DFT results

Compound, Space group, Theory, Result, experimental value
monoclinic K2ThBr4Cl2, "C2/m, #12", r2SCAN+rVV10 shifted to the HSE06 gap, long-wavelength limit of the optical refractive index n∞ 1.75; optical permittivity ε_opt 3.07; real part of the complex refractive index at 589 nm 1.79; birefringence in the long-wavelength limit 0.039; optical birefringence at 589 nm 0.045; Abbe number Vd 32, -
triclinic Na2S2O8 (sodium persulfate), "P-1, #2", r2SCAN meta-GGA, volume 13 Å^3/atom, "volume 12.66 Å³/atom (150 K, diffraction)"
tetragonal Sr2LaCu3O6, "P4/mmm, #123", r2SCAN meta-GGA, K/μ 2.61; compressional wave velocity 5.47 km s⁻¹; vt 2.76 km s⁻¹; mean sound speed 3.09 km s⁻¹; TD 379 K; κ_min 1.0 W/m·K, -
monoclinic FrRbVS3, "C2/m, #12", r2SCAN+rVV10, density of states effective mass for electrons 4.1 m_0; electron effective density of states (Nc) at 300 K 2.1e+20 cm⁻³; energy separation to the next conduction band 0.36 eV; effective mass of holes 5.0 m_0; DOS effective mass m*_DOS (holes) 8.9 m_0; effective DOS Nv (T = 300 K) 6.7e+20 cm⁻³, -
Zr2GaC MAX phase, -, r2SCAN meta-GGA, principal EFG component Vzz at the Zr site 2.96 ×10²¹ V/m²; η of the EFG at Zr 0.00; modulus of the zirconium nuclear quadrupole coupling e²Qq/h 12.6 MHz; highest Zr NQR frequency 3.78 MHz; principal EFG component Vzz at the Ga site -17.4 ×10²¹ V/m²; η of the EFG at Ga 0.00, -
LaNiRhIn2, P4/nmm, r2SCAN meta-GGA, La 5d electron count per atom (filled states) 2.0; EF-referenced center of mass of the occupied La 5d partial DOS -2.42 eV; La 4f electron count per atom (filled states) 0.2; EF-referenced center of mass of the occupied La 4f partial DOS -1.61 eV; Ni 3d electron count per atom (filled states) 8.9; EF-referenced center of mass of the occupied Ni 3d partial DOS -1.55 eV, -
rhombohedral BaCaIrGa, "R3m, #160", r2SCAN+rVV10, reflectance at 450 nm 54 %; reflectance at 550 nm 42 %; reflectance at 633 nm 48 %; reflectance at 650 nm 48 %, -
hexagonal LaNi2Au3, "P6/mmm, #191", r2SCAN meta-GGA, modulus of the nickel nuclear quadrupole coupling e²Qq/h 3.51 MHz; highest Ni NQR frequency 1.76 MHz, -
orthorhombic Ag2SnSe3, "Cmc21, #36", r2SCAN+rVV10, E_hull 33 meV/atom; E_coh per atom 3.24 eV atom⁻¹; mass per unit volume 5.78 g/cm³; E_form (SOC) -0.250 eV atom⁻¹, "Ag2SnSe3 (cubic): density 7.05 g/cm³ (synthesized at 6.5 GPa and 1000 C, X-ray density)"
Nb11W, Immm, r2SCAN meta-GGA, avg. Bader charge (Nb) 0.09 e; avg. Bader charge (W) -1.04 e, -
tetragonal SrTiNiP2, "I-4m2, #119", r2SCAN meta-GGA, imaginary part of the interband dielectric function at 3 eV 9.9; imaginary part of the interband dielectric function at 5 eV 8.9, -
trigonal RbNaZrBr6, "P-31c, #163", r2SCAN+rVV10, ab-plane effective electron mass 9.1 m_0; me* along c 9.5 m_0, -